First-principles data

Formula, Symmetry, System, expt., Method, Result
InTe2, P-3m1, "+1% biaxial strain in the (10-10) plane, other dimensions held", -, r2SCAN+SOC, calculated energy band gap 0.00 eV
Zn2Si2P3As, "C2, No. 5", -, -, r²SCAN, average volume per atom 19.5 Å³ per atom
paramontroseite VO2, -, -1% uniaxial strain along [001], "VO2 (Pnma): a = 9.446 Å (quoted from Muller and Joubert, on the paper's own axes); unstrained VO2 (paramontroseite, orthorhombic, Pnma): density 4 g/cm³", r²SCAN, a 9.344 Å; lattice parameter b 2.838 Å; lattice parameter c 4.759 Å; crystal density 4.364 g/cc; mean nearest-neighbour (NN) spacing 1.845 Å; shortest O–X distance (X in the first shell) 1.834 Å
YPd, "Cmcm, No. 63", -, -, HSE, bulk modulus 85 GPa
Co4ZnSi3, R3, -0.8% biaxial strain in the (0001) plane, -, PBEsol+DMFT, largest long-lived d-shell local moment in the paramagnetic state 0.243 Bohr magnetons; largest instantaneous d-electron local moment 1.337 Bohr magnetons; quasiparticle mass enhancement 1.434
zinc-blende CdS, F-43m, "+3% uniaxial strain along [110], other dimensions held", unstrained CdS (P63mc): hole mass 0.8 m_e (density-of-states), optB88-vdW, hole effective mass (harmonic mean over directions) 0.260 m_0; energy relative to the unstrained structure 5.757 meV per atom; uniaxial tensile stress (negative in compression) 2.302 GPa
In6S7, P21/m, "-2.25% biaxial strain in the (010) plane, other dimensions held", -, GGA-PBEsol, energy relative to the unstrained structure 8.581 meV per atom; average of the two in-plane principal stresses (tension taken as positive) -2.709 GPa
HfNiGe2, "Pmn21, No. 31", +3% biaxial strain in the (100) plane, -, WC, mean density of states in a window of roughly ±0.2 eV centred on EF 0.444 states/eV per atom